First-principles data

With HSE06@PBE, we obtain for HfSiO4 (I41/amd) (+1.2% uniaxial strain along [100]) a calculated band gap of 7.23 eV. As measured, unstrained HfSiO4 (amorphous) has a band gap of 6.0 eV.
Calculations on Fe<sub>3</sub>Co (Cmmm) (+1.6% strain applied along the [100] axis) with PBEsol yield a density of states within about 0.2 eV of the Fermi level of 0.883 states/eV per atom, a mean Fermi velocity of 3.188 10⁵ m/s, a spin polarisation near the Fermi level of -8.71 %, a largest spin moment on one atom of 2.423 μB, an energy relative to the unstrained cell of 1.296 meV/atom and a uniaxial stress, positive in tension of 2.444 GPa.
Calculations on SnSi<sub>2</sub> (P6/mmm) with SCAN (remark: doubtful: it includes the strain energy of another functional's geometry) yield an energy relative to the Imm2 structure of 449.9 meV/atom.
Calculations on PtNiGeSi (P2<sub>1</sub>) with PET-OMat-S (machine-learned potential) yield a volume of 14.4 Å³/atom.
With LDA, we obtain for scandium tantalate (P-4m2) (P = 10 GPa) a volume of 9.7 Å³/atom.
With PBEsol, we obtain for a 2D slab of Sb<sub>4</sub>Se<sub>3</sub>Te<sub>3</sub> (biaxially strained in plane by +3%) (remark: doubtful) an electron affinity of 4.73 eV.
Calculations on hcp yttrium ((0001) biaxial strain, ε = +1.2%) with PBEsol yield a volume of 31.8 Å³/atom. In the lab, unstrained Y (P63/mmc) shows a volume of 33.01 Å³/atom (diffraction).
With PBE, we obtain for PbSc2B2O7 (R32) a formation energy of -2.61 eV/atom.
Calculations on La<sub>5</sub>Re<sub>3</sub>CoO<sub>16</sub> (P-1) with PBE+U yield a largest spin moment on one atom of 2.640 μB.
Calculations on SnSi3O8 (Fmm2) (at 3 GPa) with PBE yield a mean electron effective mass of 0.91 m_e.
With PBEsol, we obtain for dihafnium nitride (P4<sub>2</sub>/mnm) ((110) biaxial strain, ε = +2.4%) a strain normal to the (110) plane of -1.334 %.
With PET-OMat-S+D3(BJ) (machine-learned potential), we obtain for BiSbSTe2 (R3m) a volume of 30.0 Å³/atom.
Calculations on MgZn3Te4 (Amm2) (+1.5% biaxial strain in the (001) plane, other dimensions held) with HSE06 yield a calculated band gap of 2.00 eV. When unstrained MgZn3Te4 (alloy, F-43m) is measured, the band gap is 2.4 eV (UV-vis-NIR transmittance).
With LDA, we obtain for Mg<sub>2</sub>PbZnTe<sub>4</sub> (R3m) (same cell size and shape as Mg<sub>2</sub>HgZnTe<sub>4</sub>) a hole mass (harmonic mean over directions) of 0.742 m_e.
Calculations on NbTaSi<sub>2</sub> (Pmm2) (under uniaxial strain of -3% in the [001] direction, other dimensions fixed) with PBE yield a density of states within about 0.2 eV of the Fermi level of 0.384 states/eV per atom, a mean Fermi velocity of 6.928 10⁵ m/s, an energy relative to the unstrained cell of 10.60 meV/atom and a uniaxial stress, positive in tension of -7.138 GPa.
With HSE06@PBE, we obtain for HgZn<sub>7</sub>SeTe<sub>7</sub> (Pm) (+1% strain applied along the [001] axis) a calculated smallest direct gap of 1.256 eV.
Calculations on zinc-blende gallium(III) nitride (F-43m) (under uniaxial strain of +3% in the [111] direction, other dimensions fixed) with LDA yield an energy relative to the unstrained cell of 12.43 meV/atom and a uniaxial stress, positive in tension of 11.58 GPa.
With AM05+U, we obtain for CaPbTi<sub>2</sub>O<sub>6</sub> (Pmm2) (remark: doubtful: it relaxed to a cell whose proportions differ from the given one's by over 8%) a mean electron effective mass of 0.78 m_e.
With PBE, we obtain for Sr<sub>2</sub>AuMnGe<sub>2</sub> (Pnma) a lattice constant a of 7.099 Å, a lattice constant b of 4.549 Å and a lattice constant c of 17.45 Å.
Calculations on PdNi<sub>3</sub>Ge<sub>4</sub> (Pm) with PBE yield a shortest distance from Ni to its first shell of neighbours of 2.332 Å and a longest distance from Ni to its first shell of neighbours of 2.888 Å.
With MACE-MPA-0 (machine-learned potential), we obtain for Ba<sub>2</sub>LaCu<sub>2</sub>BiO<sub>7</sub> (Pmm2) (remark: without LO-TO splitting) a highest zone-center phonon frequency of 518 cm-1.
With PBE+D3(BJ), we obtain for NbW3S2Se6 (Cm) (+1.6% biaxial strain in the (001) plane, other dimensions held) a mean distance to the nearest neighbour of 2.485 Å, a shortest distance from S to its first shell of neighbours of 2.412 Å and a longest distance from S to its first shell of neighbours of 2.455 Å.
Calculations on Sc3CoC4 (Immm) (-2% uniaxial strain along [100]) with PBEsol yield a volume of 10.7 Å³/atom. Measurements on unstrained Sc3CoC4 (Immm) find a volume of 11.11 Å³/atom (293 K, diffraction).
With SCAN, we obtain for In5AlP6 (P-4m2) (at 1.5 GPa) a calculated band gap of 1.44 eV.
With mBJ, we obtain for Sn<sub>2</sub>PtS<sub>4</sub>Se<sub>2</sub> (P3m1) (P = 2 GPa) a calculated band gap of 0.44 eV.
With PBE, we obtain for SmSbTe (P4/nmm) (+3% (110) biaxial strain, out-of-plane dimension fixed) a net magnetic moment of 1.82 μB/atom.
Calculations on PbSnO<sub>2</sub> (R3m) (+3% (0001) biaxial strain, out-of-plane dimension fixed) with HSE06@PBE yield a calculated smallest direct gap of 1.873 eV.
With SevenNet-l3i5+D3(BJ) (machine-learned potential), we obtain for Hf2SnGeO8 (Immm) a formation energy of -2.63 eV/atom.
With PET-OMAD-S (machine-learned potential), we obtain for SbVC<sub>2</sub> (P6<sub>3</sub>mc) (remark: doubtful: it includes the strain energy of another functional's geometry) a formation energy of 0.79 eV/atom.
Calculations on Pt<sub>3</sub>NiSi<sub>4</sub> (Cmc2<sub>1</sub>) ((001) biaxial strain, ε = -2%) with PBEsol yield a density of states within about 0.4 eV of the Fermi level of 0.258 states/eV per atom, an energy relative to the unstrained cell of 11.59 meV/atom and a mean in-plane stress, positive in tension of -6.782 GPa.
With PET-OMat-S (machine-learned potential), we obtain for Ag6GeMoS8 (Pm) a lowest optical phonon at the zone centre (negative if imaginary) of 21.38 cm⁻¹.
With PBE, we obtain for GaAlAsSb (P3m1) (-1.6% strain applied along the [0001] axis) a lowest optical phonon at the zone centre (negative if imaginary) of 47.82 cm⁻¹.